CsAgSe (space group I4/m) by HSE06 hybrid DFT => magnetic moment 0.00 μB per atom
NiB (space group Pnma) by DFT (PBE) => V/N 8.1 Å^3/atom [experiment: NiB (Cmcm): volume = 8.02 Å³/atom (diffraction)]
RbAlTi2O6 (space group Cmcm) by r²SCAN+rVV10 => mass density 3.80 g/cm³, cohesion energy 6.35 eV/atom
BaAg2F8 (space group I422) by r2SCAN meta-GGA => mass density 4.32 g/cm³, E_hull (compound itself excluded from the hull) 18 meV per atom, cohesion energy 3.39 eV/atom
CaF2-type PtGa2 by r2SCAN meta-GGA => magnetic moment 0.00 μB per atom
RaBaBr4 (space group P2_1/m) by r²SCAN+rVV10 => magnetic moment 0.00 μB per atom
NiAs-type titanium monoarsenide by DFT (PBEsol) => logarithmically averaged phonon energy ħω_log 19.9 meV, electron–phonon coupling constant times mean square phonon energy 197 meV²
Rb2AgGaBr6 (space group Fm-3m) by HSEsol => calculated direct band gap 1.00 eV, mass density 4.60 g/cm³, E_hull (compound itself excluded from the hull) 77 meV per atom
CaFeSiN3 (space group Cc) by r2SCAN meta-GGA => magnetic moment 0.00 μB per atom
AcPaO4 (space group I4_1/amd) by HSE06 hybrid DFT => calculated VBM–CBM gap 4.24 eV
AgScVSe4 (space group Imma) by r²SCAN+rVV10 => V/N 22.9 Å^3/atom
PbThO2(TeO3) (space group Cm) by r²SCANh => calculated VBM–CBM gap 3.69 eV
MnFeCo2 (space group F-43m) by r2SCAN meta-GGA => V/N 11.6 Å^3/atom
ScRu3C (space group Pm-3m) by r2SCAN meta-GGA => magnetic moment 0.00 μB per atom
LuZrNS2 (space group P4/nmm) by HSE06 hybrid DFT => formation energy from the elements -1.85 eV/atom
Rb3YO3 (space group C2/m) by r²SCAN+rVV10 => V/N 23.3 Å^3/atom